According to PET-OMat-S (machine-learned potential), TaSiC2 [P-6m2] has a formation energy per atom of 0.29 eV/atom. At the PBEsol level, rocksalt columbium carbide [Fm-3m] shows a formation energy per atom of -0.64 eV/atom. In experiments on NbC (Fm-3m), the formation enthalpy is -33.2 kcal/mol (298 K). According to PBEsol, tetragonal ordered In₀.₅Ga₀.₂₅Al₀.₂₅As [P-42m] has a formation energy per atom of -0.27 eV/atom. At the PBE level, scheelite strontium tungsten oxide [I4₁/a] shows a formation energy per atom of -2.67 eV/atom. Measurements on SrWO4 (I41/a) find a formation enthalpy of -1639 kJ/mol (298 K, Barin's thermochemical tables). At the PET-OMAD-S (machine-learned potential) level, cubic LiMgPdSn [F-43m] shows a formation energy per atom of -0.62 eV/atom. According to optB88-vdW, Na2Au [I4/mcm] has a formation energy per atom of -0.32 eV/atom. At the PBEsol level, Ga3Ni2 [P-3m1] shows a formation energy per atom of -0.46 eV/atom. According to PBEsol, hexagonal ReAl₂ [P6₃/mmc] has a formation energy per atom of 0.31 eV/atom. At the PET-OMAD-S (machine-learned potential) level, In2AlSb2As [I-4m2] shows a formation energy per atom of -0.12 eV/atom. According to LDA, tetragonal ScAl₂N₃ [I-4m2] has a formation energy per atom of -1.74 eV/atom. At the PET-OMAD-S (machine-learned potential) level, delta-Pd₂Al₃ shows a formation energy per atom of -0.78 eV/atom. According to PET-OMat-S (machine-learned potential), hexagonal SiC (carborundum) [P6₃/mmc] has a formation energy per atom of 0.52 eV/atom. When SiC (phase not stated) is measured, the formation enthalpy is -67 kJ/mol, or -0.347 eV/atom (298 K). According to LDA, scheelite-type barium tungsten oxide [I4₁/a] has a formation energy per atom of -2.95 eV/atom. Experiment gives BaWO4 (I41/a) a formation enthalpy of -407.7 kcal/mol (298 K). At the SevenNet-0 (machine-learned potential) level, cubic Mg₂FeBr₆ [Fm-3m] shows a formation energy per atom of -0.73 eV/atom. At the LDA level, cubic ordered InSb₀.₂₅As₀.₇₅ [P-43m] (remark: doubtful: it includes the strain energy of another functional's geometry) shows a formation energy per atom of -0.18 eV/atom. According to rSCAN, scheelite-type lead tungsten oxide has a formation energy per atom of -2.11 eV/atom. Measurements on it find a formation enthalpy of -1121 kJ/mol (298 K, Kubaschewski's thermochemical tables). At the PBE level, β-nickel monohydride shows a formation energy per atom of -0.03 eV/atom. In experiments on NiH (Fm-3m), the formation enthalpy is -4.4 kJ/mol, or -0.0228 eV/atom. At the AM05 level, tetragonal NbRuNiAl [P4mm] shows a formation energy per atom of -0.39 eV/atom. According to r²SCAN, rhombohedral K₄CdP₂ [R-3m] has a formation energy per atom of -0.47 eV/atom. At the PBEsol level, cubic ordered YSb₀.₇₅P₀.₂₅ [Pm-3m] shows a formation energy per atom of -1.24 eV/atom. At the PBE level, trigonal Pt₂Ga₃ [P-3m1] shows a formation energy per atom of -0.59 eV/atom. At the PBE level, tetragonal Na₂HgO₂ [I4/mmm] shows a formation energy per atom of -1.05 eV/atom. According to r²SCAN, trigonal Al₃N₂P [P3m1] has a formation energy per atom of -0.99 eV/atom. According to PET-MAD-S 1.6+D3(BJ) (machine-learned potential), rhombohedral LiAsH₆ [R-3] has a formation energy per atom of 0.31 eV/atom. According to PET-OMAD-S (machine-learned potential), cubic ordered Hf₀.₂₅Ti₀.₇₅N [Pm-3m] has a formation energy per atom of -1.93 eV/atom. At the PET-OMAD-S (machine-learned potential) level, half-Heusler MgAuSn [F-43m] shows a formation energy per atom of -0.47 eV/atom. According to PBEsol, hexagonal LiAuGe [P6₃/mmc] has a formation energy per atom of -0.40 eV/atom. At the PBEsol level, alpha-quartz silicon(IV) oxide [P3₁21] shows a formation energy per atom of -2.88 eV/atom. When it is measured, the formation enthalpy is -910.9 kJ/mol (298 K, Kubaschewski thermochemical tables). At the r²SCAN level, hexagonal NiAl (nickel monoaluminide) [P-6m2] shows a formation energy per atom of -0.46 eV/atom. Experimentally, NiAl (Pm-3m) has a formation enthalpy of -118.5 kJ/mol (298 K). At the optB88-vdW level, hexagonal ZrWGe₂ [P-6m2] (remark: doubtful: it includes the strain energy of another functional's geometry) shows a formation energy per atom of 0.09 eV/atom. According to PBEsol, AlB2-type YB2 [P6/mmm] has a formation energy per atom of -0.63 eV/atom. At the PET-OMAD-S (machine-learned potential) level, B4 magnesium selenide shows a formation energy per atom of -1.22 eV/atom. In experiments on MgSe (phase not stated), the formation enthalpy is -272.9 kJ/mol, or -1.414 eV/atom.